Computed values

We ran r2SCAN+SOC on WC-type ZrS (P-6m2, hexagonal) and found that its volume is 17.9 Å³ per atom. In the lab, ZrS (P4/nmm) shows a volume of 19.88 Å³/atom (diffraction).
We ran PBEsol on orthorhombic Pb2AlNbO6 (Pmm2, orthorhombic) (remark: doubtful) and found that its mean electron effective mass is 1.03 electron masses.
We ran r²SCAN on tetragonal TiNbMn2 (P4/mmm, tetragonal) and found that its lowest optical phonon at the zone centre (negative if imaginary) is 130.3 cm⁻¹.
We ran AM05 on hexagonal Zr3ZnGa3Ge2 (P-62m, hexagonal) and found that its density of states within about 0.2 eV of the Fermi level is 0.527 states/eV per atom.
When monoclinic ZnCdSn3O8 (Cm, monoclinic) is calculated with r²SCAN, the highest zone-centre vibration of the computed cell is 671.4 cm⁻¹.
We ran GW (G0W0 from r2SCAN) on trigonal Ti2Si3C5 (P3m1, trigonal) (with the lattice vectors of W2Si3C5) and found that its calculated band gap is 0.99 eV.
We ran r2SCAN+SOC on Gd2Ni2GeSi (P-6m2) and found that its net magnetic moment is 2.51 μB per atom.
When alpha-PbO (uniaxial ε_[100] = +1.6%, ε⊥ = 0) is calculated with LDA (remark: without LO-TO splitting), the highest zone-center phonon frequency is 431 cm⁻¹.